With r2SCAN meta-GGA, we obtain for HfMnCuSe4 (Imma, orthorhombic) an average frequency weighted by the Cu partial VDOS of 128 cm⁻¹, an average frequency weighted by the Mn partial VDOS of 159 cm⁻¹, an average frequency weighted by the Hf partial VDOS of 94 cm⁻¹ and an average frequency weighted by the Se partial VDOS of 145 cm⁻¹.
Calculations on K2Pb2O3 (I213) with HSE06 hybrid DFT yield an ε_∞ of 4.45, an optical index n of 2.11, a birefringence Δn of 0.000, a below-bandgap Fresnel reflectance of 0.127 and an electronic polarizability α_e of 19.3 Å³ per formula unit.
Calculations on Sr2BN2I (P2_1/m, monoclinic) with r2SCAN meta-GGA yield a √⟨u_a²⟩ of Sr at 298 K of 0.121 angstrom, a root-mean-square displacement of strontium atoms along b at 298 K of 0.104 angstrom, a u_rms of Sr along c at 298 K of 0.118 angstrom, a √⟨u_a²⟩ of B at 298 K of 0.115 angstrom, a root-mean-square displacement of boron atoms along b at 298 K of 0.103 angstrom and a u_rms of B along c at 298 K of 0.110 angstrom.
Calculations on MnYTe3 (P2_1/m, monoclinic) (temperature: 300 K) with r²SCAN+rVV10 yield a median free path of the heat carriers of 18 nm, a median phonon group velocity (heat-carrying modes) of 1.8 km/s and a median phonon scattering time for heat-carrying modes of 9.7 ps.
With r2SCAN meta-GGA, we obtain for β-quartz-type AlPO4 a Kurtz–Perry effective second-harmonic generation coefficient d_KP of 0.00 pm/V and a maximum second-order NLO coefficient d for co-polarized fundamental and SH waves of 0.00 pm/V.
As measured, FeHoO3 (Pnma) has a formation enthalpy of -1389 kJ/mol (compiled experimental thermochemistry). Calculations on FeHoO3 (Pnma, orthorhombic) with r²SCAN+U yield an enthalpy of formation of -2.91 eV per atom.
Calculations on Nb3S4 (P6_3/m, hexagonal) (temperature: 300 K) with r2SCAN meta-GGA yield a cubic anharmonic force as a percentage of the harmonic force at classical thermal displacements of 15, a % of heat-carrying phonon scattering from 4ph processes of 3 and a tunnelling contribution as a percentage of thermal conductivity of 2.
Calculations on type-IV clathrate Si (P6/mmm) (at 600 K) with r2SCAN meta-GGA yield a lattice thermal conductivity κ_L of 21 W/m·K, a lattice contribution to thermal conductivity in the isotopically pure limit of 22 W/m·K, a phonon thermal conductivity for a grain size of 100 nm of 6.9 W/m·K, a thermal diffusivity of the lattice of 13 mm²/s, a volumetric heat capacity at constant volume of 1.68 MJ/(m³ K) and a heat-capacity-weighted phonon–phonon linewidth in per cent of frequency of 0.75.
With PBEsol with spin–orbit coupling, we obtain for Pt6TiY (P4/mmm, tetragonal) a resistivity ρ at 300 K of 22.0 μΩ-cm.
With r2SCAN meta-GGA, we obtain for Y2O2Te (Fddd, orthorhombic) (temperature: 300 K) a lattice thermal conductivity along the a axis within a single 100 nm grain of 4.0 W/m·K, a lattice thermal conductivity along the b axis within a single 100 nm grain of 2.9 W/m·K and a c-axis lattice thermal conductivity of a single 100 nm grain of 4.1 W/m·K.
With r2SCAN meta-GGA, we obtain for Zn2Hg2OF6 (Fd-3m, cubic) (temperature: 300 K) a phonon frequency below which 50% of the heat is carried of 38 cm⁻¹ and a phonon frequency below which 90% of the heat is carried of 227 cm⁻¹.
With r²SCAN+rVV10, we obtain for ZnSr2SbP (Cmc2_1, orthorhombic) a hull distance of 0.0 meV atom⁻¹, a cohesive energy of 3.45 eV per atom, a D_calc of 4.54 g/cm³ and a DFT+SOC formation energy of -1.070 eV per atom.
With r2SCAN meta-GGA, we obtain for stibiocolumbite (NbSbO4) (temperature: 300 K) an upper cut-off frequency enclosing 50% of the integrated spectral thermal conductivity κ(ω) for 100 nm grains of 63 cm⁻¹ and an upper cut-off frequency enclosing 90% of the integrated spectral thermal conductivity κ(ω) for 100 nm grains of 307 cm⁻¹.
Calculations on p-type transport in beta-SrNH with HSE06 with spin–orbit coupling yield a maximum power factor divided by relaxation time at room temperature with a Seebeck coefficient magnitude of at least 100 μV/K of 11 ×10¹⁰ W/(m K² s).
Calculations on FeON (I4/mmm) (at 300 K) with r2SCAN meta-GGA yield a lattice thermal conductivity κ_L of 8.8 W/m·K, a lattice contribution to thermal conductivity in the isotopically pure limit of 8.8 W/m·K, a phonon thermal conductivity for a grain size of 100 nm of 6.9 W/m·K, a thermal diffusivity of the lattice of 2.8 mm²/s, a volumetric heat capacity at constant volume of 3.10 MJ/(m³ K) and a heat-capacity-weighted phonon–phonon linewidth in per cent of frequency of 4.3.
With r²SCAN with spin–orbit coupling, we obtain for p-type transport in SnSr2Te2S2 (P2_1/m, monoclinic) (remark: The undoped crystal's own electrons and holes change the coefficient by 10 μV/K or more up to 10¹⁸ per cm³ at 600 K and up to 10¹⁹ at 900 K, and the second set's often at heavier doping and lower temperature too. Those values, of which some even have their sign reversed, hang on the gap, and on giving electrons and holes the same relaxation time. r2SCAN usually makes a gap too narrow. HSE06 gives these bands a gap of 0.87 eV) a maximum power factor divided by relaxation time at room temperature of 3.2 ×10¹⁰ W/(m K² s), a maximum power factor divided by relaxation time at 600 K of 8.4 ×10¹⁰ W/(m K² s) and a maximum power factor divided by relaxation time at 900 K of 13 ×10¹⁰ W/(m K² s).